First-principles data

We ran r2SCAN on FeY$_{6}$Te$_{2}$ (P$\bar{6}$2m) and found that its D(E) averaged from about 0.4 eV below to about 0.4 eV above E$_{F}$ is 0.829 states/eV per atom, its spin polarization around the Fermi energy is 5.46 % and its maximum local spin moment is 2.617 Bohr magnetons.
We ran LDA on a (010) film of BaMgF4 (about 7 Å thick, with Cl for the outermost F) and found that its EA is 3.4 eV.
We ran r2SCAN on Sc3Mo4 (I4/mmm) and found that its enthalpy of formation is 0.0 eV per atom.
Measurements on Zn2SiO4 (Imma) find a = 5.74, b = 11.507, c = 8.396 Å (diffraction, on the paper's own axes). We ran r2SCAN on Zn$_{2}$SiO$_{4}$-V (Imma) and found that its a is 5.736 Å, its b is 11.50 Å and its unit-cell edge length c is 8.389 Å.
When the (0 1 0) face of Sn$_{2}$Au$_{2}$Sb (Cmc2$_{1}$) (6.3 Å thick film) is calculated with PBEsol, the theoretical bandgap energy is 0.0 eV.
We ran DD-RSH-CAM on CoNbTe$_{2}$ (P3m1) and found that its theoretical widest DOS gap near the Fermi level E$_{F}$ is 0.642 eV and its theoretical highest occupied to lowest unoccupied eigenvalue gap is 0.642 eV.
We ran PBEsol on the point defect Mg$_\text{Zn}$ in AlZnY$_{2}$ (Fm$\bar{3}$m) (1/8 substitution) and found that its D(E) averaged from about 0.4 eV below to about 0.4 eV above E$_{F}$ is 0.652 states/eV per atom.
When the point defect Se$_\text{At}$ in a sheet of At (1/32 substitution) is calculated with HSE06, the net μ$_{spin}$ per cell is 1 Bohr magnetons and the maximum local spin moment is 0.388 Bohr magnetons.
We ran r2SCAN on the point defect Nb$_\text{Zr}^{0}$ in a sheet of NbZrHfS$_{6}$ (supercell of 36 atoms) and found that its D(E) averaged from about 0.4 eV below to about 0.4 eV above E$_{F}$ is 0.360 states/eV per atom.
We ran optB86b-vdW on PtCaGe (P2$_{1}$/c) and found that its D(E) averaged from about 0.4 eV below to about 0.4 eV above E$_{F}$ is 0.287 states/eV per atom.
When the (0 0 1) face of FeHfGe (I4/mmm) (19.7 Å thick film) is calculated with PBEsol, the magnetic moment per atom is 0.3 μ_B/atom.
We ran mBEEF on the (1 1 0) face of AgPd$_{2}$Sb (Fm$\bar{3}$m) (11.4 Å thick film) (remark: doubtful: it includes the strain energy of another functional's geometry) and found that its surface energy σ is 0.7 J/m^2.
When BiSn$_{3}$Au$_{3}$ (R$\bar{3}$) is calculated with LDA, the D(E) averaged from about 0.4 eV below to about 0.4 eV above E$_{F}$ is 0.417 states/eV per atom.
When a neutral Mo vacancy in MoPt9Cu2 (P4/mmm) (48-atom cell) is calculated with PBEsol, the D(E) averaged from about 0.4 eV below to about 0.4 eV above E$_{F}$ is 0.952 states/eV per atom.
We ran r2SCAN on the point defect Vac$_\text{Cu}^{0}$ (3-fold site) in CuScY (P31m) (supercell of 27 atoms) and found that its mean outward displacement of first-shell atoms from the defect site is -0.407 Å and its maximum host-atom displacement is 0.415 Å.
We ran r2SCAN on the point defect Vac$_\text{Cu}^{0}$ in CuSbSe (Pnma) (24-atom simulation cell, with respect to the elemental phases) (remark: doubtful) and found that its E$_{form}$ is 0.1 eV.